Simulation summary

| formula | space group | experiment | method | formation enthalpy [eV/atom] |
|---|---|---|---|---|
| potassium tantalum fluoride KTaF6 | Fm-3m, No. 225 | - | DFT (PBEsol) | -3.3 |
| KCu2TaSe4 | Ama2 | - | r2SCAN+rVV10 | -0.8 |
| LaCuZnP2 | P3m1 | - | r2SCAN meta-GGA | -0.9 |
| Rb2TeO3 | C2/m, No. 12 | - | HSE06 hybrid DFT | -1.5 |
| LiHg3 intermetallic | P6_3/mmc, No. 194 | formation enthalpy -26.8 kcal/mol | r2SCAN meta-GGA | -0.2 |
| cesium silver lutetium bromide Cs2AgLuBr6 | Fm-3m, No. 225 | - | r2SCAN+rVV10 | -1.8 |
| K2TiO3 | Cmcm | formation enthalpy -1610 kJ/mol | HSE06 hybrid DFT | -2.5 |
| KSbS2 | R-3m, No. 166 | - | r2SCAN+rVV10 | -0.8 |
| YOBr | C2/m, No. 12 | - | r2SCAN+D4 | -3.2 |
| CeCoGe2 | Cmcm | - | r2SCAN meta-GGA | -0.6 |
| CeNiAl2 intermetallic | Cmcm, No. 63 | - | r2SCAN meta-GGA | -0.6 |
| potassium zinc arsenide KZnAs | P6_3/mmc, No. 194 | - | r2SCAN+rVV10 | -0.6 |
| Ir2CdB2 | I4/mmm | - | r2SCAN meta-GGA | -0.2 |
| scandium platinum silicide Sc2Pt3Si2 | Pbam, No. 55 | - | DFT (PBEsol) | -1.2 |
| Li2GeF6 | P4_2/mnm, No. 136 | - | r2SCAN+rVV10 | -3.0 |
| Ba2TaN3 | C2/c | - | r2SCAN+rVV10 | -1.4 |
| K3CoF6 | Fm-3m | - | r2SCAN meta-GGA | -2.7 |
| beta-HfNBr | R-3m | - | r2SCAN+D4 | -1.9 |
| L12 Al3Hf | - | Al3Hf (I4/mmm): formation enthalpy -148 kJ/mol (give or take 0.021, at 300 K, by direct drop calorimetry) | r2SCAN meta-GGA | -0.4 |
| calcium tin fluoride CaSnF6 | Fm-3m, No. 225 | - | r2SCAN meta-GGA | -3.3 |
| potassium cadmium arsenide KCdAs | P6_3/mmc, No. 194 | - | r2SCAN+rVV10 | -0.5 |
| monoclinic NaSbS2 | - | - | r2SCAN+rVV10 | -0.8 |